Na2AlBO4 (I-4)
functional: vdW-DF2
volume per atom: 10.9 Å³/atom

bismuth oxytelluride (I4/mmm), under biaxial strain of +1.6% in the (100) plane
functional: SCAN+rVV10
volume per atom: 20.5 Å³/atom

ZnN (F-43m)
functional: SevenNet-0 (machine-learned potential)
volume per atom: 12.1 Å³/atom

Ag2LiSbTe4 (I-42m)
functional: MACE-MPA-0 (machine-learned potential)
volume per atom: 34.0 Å³/atom

TiIr4Cu (F-43m)
functional: r2SCAN-L
volume per atom: 15.9 Å³/atom

ordered PbS0.2Te0.8 (R-3m)
functional: MS2
volume per atom: 31.8 Å³/atom

MgZn4Se2Te3 (R3m)
functional: DFT (r2SCAN)
volume per atom: 27.1 Å³/atom

Sn2Cd6S7Se (P3m1)
functional: DFT (r2SCAN)
volume per atom: 27.8 Å³/atom

Sn5S2Se2Te (R3m)
functional: DFT (r2SCAN)
volume per atom: 27.6 Å³/atom

Mg2YAsO6 (R3)
functional: SevenNet-l3i5 (machine-learned potential)
volume per atom: 11.3 Å³/atom

La4AlSiNO8 (P21/c)
functional: MACE-MPA-0 (machine-learned potential)
volume per atom: 15.8 Å³/atom

indium monoantimonide (Cmcm), under biaxial strain of +1% in the (010) plane
functional: DFT (PBEsol)
volume per atom: 27.5 Å³/atom
expt.: unstrained InSb (F-43m): volume = 34.12 Å³/atom (diffraction)

Cd2SnCuSe4 (Imm2)
functional: rev-vdW-DF2
volume per atom: 24.0 Å³/atom

Nb2MoAu2 (I4/mmm)
functional: hybrid DFT (HSE06)
volume per atom: 17.0 Å³/atom

TaWIr3Co3 (Amm2)
functional: DFT (r2SCAN)
volume per atom: 13.4 Å³/atom

CoNiAu2Sn8 (Fmmm)
functional: DFT (r2SCAN)
volume per atom: 22.4 Å³/atom